DFT results

Q: What does HSE06 give for BeZn3S2Se2 [Cmm2] (biaxially strained by +0.5% in the (001) plane)?
A: The calculated energy band gap is 3.3 eV.

Task: estimate the SOGGA result for Mg3GeO [Pm-3m].
Answer: formation energy per atom -1.1 eV per atom

Task: estimate the LDA result for Al2TeSe4 [I4/m] (-3% uniaxial strain along [110]) (remark: doubtful: the k-points may have missed a band edge, or a crossing of bands).
Answer: calculated energy band gap 1.3 eV

Q: What does r2SCAN give for Co2NiGa3 [P4/mmm]?
A: The average DOS within approximately ±0.4 eV of the Fermi level is 0.484 states/eV per atom.

Q: What does r²SCAN+D3(BJ) give for La2Y2PSbBi2 [P2/m]?
A: The average DOS within approximately ±0.4 eV of the Fermi level is 0.152 states/eV per atom and the mixing energy relative to La4PSbBi2 and Y4PSbBi2 in the P2/m structure is 24.14 meV per atom.

Q: What does MS-PBEl give for Ni3Sb [I4/mmm]?
A: The mean atomic volume is 13 Å^3/atom.
In experiments on Ni3Sb (Pmmn), the volume is 13.02 Å³/atom (diffraction).

Q: What does PBEsol give for La2Zn2AsSbO2 [P4mm]?
A: The elastic stiffness c44 is 20.08 GPa, the Poisson's ratio from the Hill-averaged bulk and shear moduli is 0.308, the polycrystalline longitudinal sound velocity is 4.071 km/s, the transverse sound velocity vt of the polycrystalline aggregate is 2.146 km/s and the Debye temperature from elastic wave velocities is 265.5 K.

Q: What does DD-PBE0 give for RbScTe2 [P63/mmc] (cell parameters taken from RbYTe2)?
A: The calculated energy band gap is 1.9 eV.

Q: What does r2SCAN give for In3GaN2As2 [Cmm2]?
A: The mean atomic volume is 20 Å^3/atom.

Q: What does PBEsol give for RbBiSe2 [R-3m] (cell parameters taken from RbBiS2)?
A: The calculated energy band gap is 1.2 eV.

Q: What does AM05 give for MgScGa6 [P4/mmm] (remark: doubtful: it includes the strain energy of another functional's geometry)?
A: The formation energy per atom is -0.3 eV per atom.

Q: What does HSE06 give for Hg5S4Te [R3m]?
A: The calculated energy band gap is 0.0 eV.

Q: What does N12 give for SrCu2Cd [R-3m]?
A: The formation energy per atom is 0.0 eV per atom.

Task: estimate the r2SCAN result for ZnGa2STeSe2 [P1].
Answer: electron band mass 0.18 mₑ

Task: estimate the PBEsol+DMFT result for Al2CoRh3Ni2 [Fmmm].
Answer: max. long-lived d moment (PM state) 1.032 μB, maximum short-time (τ = 0) d-shell moment 1.634 μB and mass enhancement factor 2.175

Task: estimate the revTPSS result for Hf2WB2 [P4/mbm] (cell parameters taken from Ta2WB2).
Answer: average DOS within approximately ±0.2 eV of the Fermi level 0.416 states/eV per atom

Q: What does r²SCAN+D3(BJ)-ATM give for ZrIrPdAl [F-43m]?
A: The average DOS within approximately ±0.2 eV of the Fermi level is 0.523 states/eV per atom, the avg. Fermi velocity vF is 4.842 10⁵ m/s, the direction-averaged Drude plasma frequency is 4.691 eV and the (ρλ)_avg over directions is 12.01 10⁻¹⁶ Ω m².

Q: What does PBEsol give for Sn2SeS3 [R-3m] (biaxially strained by +2.4% in the (0001) plane) (remark: without LO-TO splitting)?
A: The highest-frequency Γ mode without LO–TO splitting is 303 cm^-1.

Task: estimate the HSE06 result for CsInMo2O8 [P-3m1] (on the lattice of RbInMo2O8).
Answer: lowest Γ-point phonon frequency excluding acoustic modes (imaginary reported as negative) -38.40 cm^-1

Q: What does PET-OMat-S (machine-learned potential) give for Ca6TiO8 [Fm-3m]?
A: The lowest Γ-point phonon frequency excluding acoustic modes (imaginary reported as negative) is 122.8 cm^-1, the directionally averaged lattice thermal conductivity κL at 300 K is 6.335 W/(m K) and the directionally averaged lattice thermal conductivity at 300 K without isotope scattering is 6.384 W/(m K).

Q: What does HSEsol give for V6WO12 [R-3] (remark: doubtful)?
A: The calculated energy band gap is 1.5 eV.

Q: What does r²SCAN+D3(BJ) give for ZrSe2 [R3m]?
A: The calculated min. direct gap is 1.103 eV.
When ZrSe2 (P-3m1) is measured, the smallest direct gap is 1.61 eV.

Task: estimate the PBEsol result for CdAl4As4Se [R3m] (remark: without LO-TO splitting).
Answer: highest-frequency Γ mode without LO–TO splitting 382 cm^-1

Q: What does LDA give for KLiTa2O6 [Pmm2] (remark: doubtful: it includes the strain energy of another functional's geometry)?
A: The formation energy per atom is -3.0 eV per atom.

Q: What does SOGGA11 give for CaRuAl2 [P4/mmm]?
A: The bulk modulus K is 72 GPa.

Q: What does r2SCAN give for Ni6TaSb [Cmmm] (cell parameters taken from Ni6BiSb) (remark: without LO-TO splitting)?
A: The highest-frequency Γ mode without LO–TO splitting is 230 cm^-1.

Task: estimate the SOGGA result for V3InO6 [R3].
Answer: formation energy per atom -2.1 eV per atom

Task: estimate the r²SCAN+rVV10 result for SrNiAlGe2 [I4mm].
Answer: average DOS within approximately ±0.2 eV of the Fermi level 0.320 states/eV per atom

Task: estimate the HSE06 result for SrAg4Sb2 [R-3m] (+3% uniaxial strain along [11-20]).
Answer: calculated energy band gap 0.0 eV

Task: estimate the PET-MAD-S 1.6 (machine-learned potential) result for La3LuSe4F4 [Imm2].
Answer: transverse sound velocity vt of the polycrystalline aggregate 1.704 km/s and Debye temperature from elastic wave velocities 194.6 K

Q: What does r2SCAN give for In5AlP6 [P3m1]?
A: The electron band mass is 0.11 mₑ.

Q: What does PET-OMat-S (machine-learned potential) give for CaMnF6 [R-3m] (cell parameters taken from SrMnF6)?
A: The lowest Γ-point phonon frequency excluding acoustic modes (imaginary reported as negative) is -108.8 cm^-1.